[PET-OMat-S (machine-learned potential)] ordered Ge₁.₅Si₁.₅N₄ (space group C2, no. 5), biaxial ε∥ = -2.4%, (010) plane: mean atomic volume = 10 A^3/atom
[HSE06] Pb₃ZrSn₂O₉ (space group P4mm, no. 99): calculated lowest direct bandgap = 3.897 eV
[PBEsol] NaLuS2 (space group R-3m), +1.5% uniaxial strain along [1-100]: lowest optical phonon frequency at Γ (imaginary shown as negative) = 118.7 cm⁻¹
[GW (G0W0 from PBE)] ordered Al₀.₂₅Ga₀.₇₅N (space group P3m1, no. 156), uniaxial strain ∥ [11-20]: -1.5%: calculated lowest direct bandgap = 3.554 eV [observed: Al0.25Ga0.75N (alloy, P63mc): band gap = 3.95 eV (film, 106 nm, 300 K, spectroscopic ellipsometry)]
[PBEsol] GaSe, sheet, +1.5% uniaxial strain along a shortest lattice vector, other dimensions held: EA = 3.9 eV
[PBE] RuPtNiAl3 (space group P4mm): density ρ = 8.965 g cm⁻³, mean nearest-neighbour distance = 2.565 Å, lattice constant a = 3.058 Å, c-axis lattice parameter = 8.630 Å, mean distance between the platinum site and the 14 closest atoms = 2.809 Å
[PBE] ordered In₀.₂₅Ga₀.₇₅P₀.₇₅Sb₀.₂₅ (space group Pmm2, no. 25): electronic DOS in a window of about ±0.2 eV centered on the Fermi energy = 0.020 states/eV per atom
[r2SCAN] MgSnGe₂N₄ (space group Cm, no. 8): directional harmonic mean hole mass ⟨1/mh*⟩⁻¹ = 0.863 m_e
[PBE] ordered LiTa₀.₅Nb₀.₅O₃ (space group R3, no. 146), under an applied pressure of 7.5 GPa: volume change = -7.794 %
[PBE+U] AlCrO₃ (space group R3c, no. 161): largest atomic spin magnetic moment = 3.023 μ_B
[r2SCAN] LiCdCoF₆ (space group C2/c, no. 15): total magnetic moment per atom = 0.4 μB per atom
[PET-MAD-S 1.6 (machine-learned potential)] niobium-three-tin (Nb₃Sn) (space group Pm-3m, no. 221): E_form = -0.1 eV per atom [observed: NbSn0.3333 (alloy, Pm-3n): formation enthalpy = -21.59 kJ/mol (298 K, Knudsen effusion mass spectrometry at high temperature)]
[GFN1-xTB (tight binding)] ordered Ge₀.₅Si₂Sn₀.₅C₂ (space group R3m, no. 160), biaxial ε∥ = +0.8%, (0001) plane: electronic DOS in a window of about ±0.2 eV centered on the Fermi energy = 0.092 states/eV per atom
[revTPSS] Ge₉C (space group R3m, no. 160) (remark: doubtful: it includes the strain energy of another functional's geometry): E_form = 0.3 eV per atom
[r2SCAN] LaRu₃Si₂ (space group P6/mmm, no. 191), under an applied pressure of 4 GPa (remark: doubtful: it relaxed to a cell whose proportions differ from the given one's by over 8%; without LO-TO splitting): ω_max(Γ) = 460 cm⁻¹
[PBEsol] Mg2Pb (space group Fm-3m): mean atomic volume = 27 A^3/atom [observed: volume = 26.38 Å³/atom (293 K, diffraction)]
[PBEsol] ZrTaC₂ (space group P4/mmm, no. 123): Debye temperature ΘD from the average sound velocity = 643.3 K
[PBEsol] InSn (space group P6₃/mmc, no. 194), biaxial ε∥ = -1%, (11-20) plane: lattice constant a = 4.382 Å, c-axis lattice parameter = 6.655 Å, density ρ = 6.920 g cm⁻³, mean nearest-neighbour distance = 3.041 Å, min. Sn–1NN distance = 3.041 Å, maximum first-shell bond length around tin = 3.042 Å
[PET-OMAD-S (machine-learned potential)] ordered TiPtSi₀.₅Ge₀.₅ (space group P-4m2, no. 115), uniaxial strain ∥ [100]: -3.6% (remark: without LO-TO splitting): ω_max(Γ) = 347 cm⁻¹
[PBE+D3(BJ)] SnGeGaSb₃Te₈ (space group Pm, no. 6), uniaxial strain ∥ [010]: -2.4% (remark: doubtful): energy difference ΔE with respect to the unstrained lattice = 2.504 meV per atom
[PBEsol] CuCo₂O₂S₂ (space group Imma, no. 74), uniaxial strain ∥ [001]: -0.5% (remark: doubtful): electronic DOS in a window of about ±0.4 eV centered on the Fermi energy = 0.565 states/eV per atom
[PBE] Hf4CoCu (space group C2/m), +1.5% uniaxial strain along [010], other dimensions held: mean nearest-neighbour distance = 2.796 Å, min. Cu–1NN distance = 2.825 Å, maximum first-shell bond length around copper = 3.228 Å
[PBEsol] wurtzite indium monophosphide (space group P6₃mc, no. 186): K0 = 67 GPa [observed: InP (F-43m): bulk modulus = 71 GPa (from measured elastic constants)]
[LAK] CoNi2Si6 (space group I4/mmm), at 6 GPa: electronic DOS in a window of about ±0.2 eV centered on the Fermi energy = 0.116 states/eV per atom
[SevenNet-0 (machine-learned potential)] rutile MgF2 (space group P42/mnm): mean atomic volume = 11 A^3/atom [observed: volume = 10.73 Å³/atom (diffraction)]
[PBE] InGa₂Al₃N₆ (space group Cm, no. 8), strained +2.25% in shear between [010] and [100]: conduction-band effective mass = 0.21 m_e
[LDA] SnPbZr₂O₆ (space group Pmm2, no. 25): calculated lowest direct bandgap = 1.845 eV
[r2SCAN] Fe₃Co₂Pd (space group P-3m1, no. 164): total magnetic moment per atom = 2.2 μB per atom
[PBE] ordered In₀.₅Ga₀.₂₅Al₀.₂₅Sb (space group R3m, no. 160): E_form = -0.1 eV per atom
[PBEsol] HfSi₂O₆ (space group C222, no. 21), under an applied pressure of 3 GPa: mean atomic volume = 16 A^3/atom
[LDA] ordered Sn₀.₅Si₀.₅O₂ (space group Cmmm, no. 65), biaxial ε∥ = -3%, (001) plane: calculated energy gap = 3.0 eV
[HSE06@PBE] B3PAsSb (space group P3m1): calculated energy gap = 1.1 eV